Simulation summary

We ran r²SCAN on BaCrF6 (barium chromium fluoride) (R-3m) and found that its volume is 13.9 Å³ per atom. When BaCrF6 (R-3m) is measured, the volume is 13.83 Å³/atom (diffraction).
We ran LDA on 3R-CuLaO2 ([11-20] axis strained uniaxially by +3%) and found that its volume is 17.4 Å³ per atom. Measurements on unstrained CuLaO2 (R-3m) find a volume of 18.10 Å³/atom (diffraction).
When BiSbV2O8 (P2) (+1.5% (100) biaxial strain) is calculated with LDA, the volume is 14.3 Å³ per atom.
We ran GGA-PBEsol on Si3Ge2Sn (P3m1) ([0001] axis strained uniaxially by -0.8%) and found that its volume is 22.9 Å³ per atom.
We ran HSE on SnGe4C (P3m1) and found that its volume is 21.0 Å³ per atom.
We ran HSE on PtNiSi (platinum nickel silicide) (P3m1) ([1-100] axis strained uniaxially by +3.6%) and found that its volume is 13.3 Å³ per atom.
When the Zr-Nb-Zn compound Zr3NbZn2 (P4/mmm) is calculated with GGA-PBEsol, the volume is 18.5 Å³ per atom.
We ran LDA on AuY2LiO2Te2 (P-4m2) and found that its volume is 18.6 Å³ per atom.
When SiPtO4 (I41md) is calculated with r2SCAN-L, the volume is 9.5 Å³ per atom.
We ran PET-MAD-S 1.6+D3(BJ) (machine-learned potential) on ZnAsS3 (C2/m) (+1.5% biaxial strain in the (001) plane) and found that its volume is 21.1 Å³ per atom.
When the Ba-Rh-Sn compound BaRh2Sn (R-3m) is calculated with PET-OMAD-S (machine-learned potential), the volume is 24.1 Å³ per atom.
When Mo3WSe12 (molybdenum tungsten selenide) (P-1) is calculated with r²SCAN, the volume is 22.8 Å³ per atom.
We ran r²SCAN on Sr2Ba2AsSe2I (P2/m) and found that its volume is 36.3 Å³ per atom.
When the Fe-Co-Pt compound FeCo3Pt2 (P2/m) is calculated with EAM (force field), the volume is 12.1 Å³ per atom.
We ran GGA-PBEsol on LiSb3O4Br2 (Amm2) and found that its volume is 17.1 Å³ per atom.
We ran HSEsol on the Fe-Pt-Ni compound FePt2Ni (P4/mmm) ([001] axis strained uniaxially by -2.25%) and found that its volume is 13.3 Å³ per atom.
When the Pt-Rh-In compound PtRhIn2 (P4/mmm) is calculated with vdW-DF3-opt1, the volume is 16.9 Å³ per atom.
We ran r2SCAN+rVV10 on Cs2TiBr5I (I4mm) (+1% biaxial strain in the (110) plane) and found that its volume is 35.1 Å³ per atom.
We ran HSE on the Pt-Cu compound Pt4Cu (I4/mmm) and found that its volume is 14.5 Å³ per atom.
When the Sc-Ru-In compound Sc2RuIn (P4/mmm) is calculated with MS2, the volume is 19.2 Å³ per atom. As measured, Sc2RuIn (P4/mmm) has a volume of 19.23 Å³/atom (293 K, diffraction).
When K2CaMgF6 (potassium calcium magnesium fluoride) (Fm-3m) is calculated with LDA, the volume is 14.1 Å³ per atom.
We ran GGA-PBEsol on the Hf-Ru-Pd compound Hf2RuPd (Fm-3m) and found that its volume is 17.0 Å³ per atom.
When NbP2 (niobium phosphide) (C2/m) ([010] axis strained uniaxially by +1.2%) is calculated with AM05, the volume is 15.6 Å³ per atom.
When the W-Nb compound WNb5 (C2/m) is calculated with HSE, the volume is 17.4 Å³ per atom.